DFT results

1. Re₃Se₄Te₂ (P3̄m1, No. 164): N12-SX (remark: doubtful) max. atomic spin moment m_s 1.207 μB
2. InAlN₂ (R3̄m, No. 166), +1.6% (112̄0) biaxial strain, out-of-plane dimension fixed: HSE06 computed minimum vertical band gap 3.165 eV; vs observed: Al0.5In0.5N (alloy, wurtzite, P63mc): optical gap = 2.56 eV (film, sputtered on sapphire, degenerate n-type 10^20-10^21 cm-3, Burstein-Moss shifted)
3. AgPd₅Al₄ (P4/mmm, No. 123): r2SCAN+rVV10 computed VBM–CBM gap 0.0 eV
4. ZrIr₂Ni (P4/mmm, No. 123): LDA electronic density of states near the Fermi level (within about 0.2 eV) 0.823 states/eV per atom, ⟨v_F⟩ 3.810 10⁵ m/s
5. Y3O4Br (P4/mmm): LDA (VWN) computed minimum vertical band gap 2.050 eV
6. TiHf₄ (R3̄m, No. 166): HSE06 computed VBM–CBM gap 0.0 eV
7. YBiO₃ (R3c, No. 161): SCAN+rVV10 E_f -2.6 eV per atom
8. Ga₅Al₂As₄Sb₃ (R3m, No. 160), -1.5% (101̄0) biaxial strain, out-of-plane dimension fixed: PBEsol strain energy per atom 5.272 meV per atom, average in-plane normal stress (+ tensile, − compressive) -2.334 GPa
9. FeSi-type MnSi, under biaxial strain of +2.25% in the (001) plane: PET-OMat-S (machine-learned potential) (remark: without LO-TO splitting) highest-frequency Γ mode without LO–TO splitting 437 1/cm; vs observed: unstrained MnSi (P213): highest zone-centre phonon = 452 cm⁻¹ (single crystal, 17 K, Raman scattering)
10. LiAg₅In₂Al₄Se₁₂ (I4̄, No. 82): HSE06 highest Gamma-point phonon wavenumber of the calculated cell 382.2 1/cm, mixing enthalpy with respect to I4̄ Ag₃InAl₂Se₆ and I4̄ Li₃InAl₂Se₆ -0.858 meV per atom
11. BeGePAs (I2₁2₁2₁, No. 24): optPBE-vdW E_f -0.3 eV per atom
12. TiPdS₂ (R3̄m, No. 166): PBEsol cell volume per atom 17 Å^3/atom